DFT results

| Formula | Symmetry | Case | lab value | Functional | Remark | Result |
|---|---|---|---|---|---|---|
| SrAgIn | C2/m | - | - | PET-OMat-S (machine-learned potential) | - | bulk modulus B 38 GPa |
| ScGaBi$_2$S$_6$ | Pm | - | - | WC | - | average volume per atom 24.1 Å^3/atom |
| ordered Sn$_{0.2}$Ge$_{0.1}$Si$_{0.7}$ | R3m | - | - | DFT-PBEsol | - | lowest zone-center optical phonon frequency (negative if imaginary) 44.89 cm-1; orientation-averaged phonon thermal conductivity at 300 K 35.36 W m-1 K-1; κ$_{ph}$(300 K) perpendicular to the c axis 42.93 W m-1 K-1; κ$_L$,c(300 K) 20.21 W m-1 K-1; direction-averaged lattice contribution to the thermal conductivity at 300 K with every element isotopically pure 40.29 W m-1 K-1 |
| MnFePt2Ni4 | C222 | - | - | PET-OMat-S (machine-learned potential) | - | transverse sound velocity v$_t$ of the polycrystalline aggregate 2.681 km/s; Debye temperature from elastic constants 371.5 K |
| ordered MgZn$_{0.25}$Cd$_{0.75}$Ga | P-43m | - | - | DFT-r2SCAN | - | average DOS within approximately ±0.4 eV of the Fermi level 0.335 states/eV per atom |
| KIrS$_2$ | R3m | -1.5% uniaxial strain along [0001] | - | DFT (LDA) | - | calculated minimum direct band gap 1.175 eV |
| Na$_2$AgInSe$_2$ | P-6m2 | - | - | DFT (LDA) | - | E$_{form}$ -0.49 eV per atom |
| HfTiN$_2$O | I4mm | -0.8% biaxial strain in the (110) plane | - | DFT-r2SCAN | - | lowest zone-center optical phonon frequency (negative if imaginary) 172.7 cm-1; one-third of the trace of the high-frequency dielectric tensor 6.361; orientationally averaged refractive index in the long-wavelength limit 2.522 |
| Na3TaSSe3 | R3m | on the lattice of Ag3TaSSe3 | - | DFT-PBEsol | without LO-TO splitting | ω$_{max}$(Γ) 424 cm-1 |
| PN$_2$F$_5$ | P1 | - | - | r2SCAN+D3(BJ) | - | calculated minimum direct band gap 8.371 eV |
| SrI$_2$ | P-62m | - | SrI2 (Pbca): volume = 41.18 Å³/atom (diffraction) | DFT-r2SCAN | - | average volume per atom 38.6 Å^3/atom |
| Ta$_4$NbCN$_4$ | P3m1 | - | - | DFT (LDA) | - | average DOS within approximately ±0.2 eV of the Fermi level 0.297 states/eV per atom |